Calculated properties

tetragonal Ti-Rh-Ni compound TiRh$_2$Ni (P4/mmm)
functional: LDA+SOC
density of states within about 0.2 eV of the Fermi energy: 0.956 states/eV per atom

cubic sodium scandium ruthenium hydride NaScRuH$_6$ (F-43m)
functional: HSE06 hybrid DFT
calculated E$_g$: 3.86 eV

tetragonal Ba-Li-Cu compound Ba$_2$LiCu (P4/mmm)
functional: PET-MAD-S 1.6 (machine-learned potential)
volume per atom: 34.7 A^3/atom

rhombohedral Ti-W compound Ti$_3$W$_2$ (R-3m)
functional: HSE06 hybrid DFT
volume per atom: 16.4 A^3/atom

cubic Li-Ta-Pt-Zn compound LiTaPtZn (F-43m)
functional: DFT (PBEsol)
remark: doubtful
total (electronic + ionic) dielectric constant: 29.9

orthorhombic hafnium germanide HfGe (Cmcm)
functional: DFT (PBEsol)
e-ph coupling constant: 0.264
electron mean free path at 300 K: 10.46 nm

orthorhombic manganese iron silicide MnFe$_2$Si$_3$ (Cmmm), lattice fixed to that of MnFe$_2$Ge$_3$
functional: DFT (PBEsol)
net magnetization: 0.75 μB/atom

hcp gold, ε_[11-20] = +1%, uniaxial
functional: r2SCAN meta-GGA
volume per atom: 17.6 A^3/atom
experimental value: unstrained Au (P63/mmc): volume = 17.77 Å³/atom (diffraction)

orthorhombic Ta-Zn-Pd compound Ta$_4$ZnPd$_5$ (Cmmm)
functional: DFT-LDA
density of states within about 0.2 eV of the Fermi energy: 0.796 states/eV per atom

orthorhombic ordered In$_{0.2}$Ga$_{0.6}$Al$_{0.2}$P (Imm2)
functional: DFT (PBEsol)
CBM effective mass: 0.27 m₀

orthorhombic Mo-Ru-Rh-Pt compound MoRuRhPt (Pmmm)
functional: PET-OMat-S (machine-learned potential)
remark: without LO-TO splitting
highest phonon wavenumber at q = 0 (without LO–TO splitting): 197 cm-1

orthorhombic ordered Hg$_{0.75}$Zn$_{0.25}$Se$_{0.25}$Te$_{0.75}$ (Pmm2), +1.6% (001) biaxial strain
functional: DFT (PBEsol)
E$_{strained}$ − E$_{unstrained}$: 2.099 meV atom⁻¹
average in-plane normal stress (+ tensile, − compressive): 0.634 GPa

LaPdCuZn (R3m)
functional: mBEEF
remark: doubtful: it includes the strain energy of another functional's geometry
formation energy per atom: -0.55 eV per atom

α-GeTe (R3m), +0.75% shear strain between [0001] and [1-100]
functional: DFT (PBEsol)
remark: without LO-TO splitting
highest phonon wavenumber at q = 0 (without LO–TO splitting): 120 cm-1
experimental value: unstrained GeTe (R3m): highest zone-centre phonon = 123 cm⁻¹ (Raman)

rhombohedral lutetium scandium gallium nitride LuSc$_3$GaN$_5$ (R3m)
functional: DFT (PBEsol)
formation energy per atom: -1.63 eV per atom

orthorhombic Ag1 As1 Au1 O8 P1 Sr2 (Amm2)
functional: mBEEF
CBM effective mass: 0.42 m₀

rhombohedral As5 Ga7 P1 Sb1 (R3m)
functional: r2SCAN-L
remark: doubtful: it includes the strain energy of another functional's geometry
formation energy per atom: -0.38 eV per atom

hexagonal hafnium scandium boride HfScB$_4$ (P6/mmm)
functional: r2SCAN meta-GGA
ab-plane electron-phonon resistivity at 300 K: 7.188 μΩ-cm
e-ph coupling constant: 0.270
electron mean free path at 300 K: 17.72 nm

trigonal niobium vanadium indium carbide NbVInC (P-3m1)
functional: MS-PBEl
remark: doubtful: it includes the strain energy of another functional's geometry
formation energy per atom: -0.42 eV per atom

wurtzite beryllium oxide (P6$_3$mc), -0.75% (11-20) biaxial strain
functional: SCAN
calculated E$_g$: 8.72 eV
experimental value: unstrained BeO (P63mc): band gap = 10.59 eV (ground-state structure, not zinc-blende)

ZnTe (F-43m), -0.8% uniaxial strain along [111]
functional: DD-r2SCANH
calculated E$_g$: 2.47 eV
experimental value: unstrained ZnTe (F-43m): band gap = 2.2 eV (approximate)

CsNaOsO4 (I-4), -1.5% biaxial strain in the (100) plane
functional: DFT (PBEsol)
remark: without LO-TO splitting
highest phonon wavenumber at q = 0 (without LO–TO splitting): 889 cm-1

K5AuI4 (C2/m)
functional: r2SCAN meta-GGA
mean bond length between the I site and its 6 nearest neighbours: 3.529 Å

InBSb2 (P-4m2)
functional: WC
density of states within about 0.2 eV of the Fermi energy: 0.136 states/eV per atom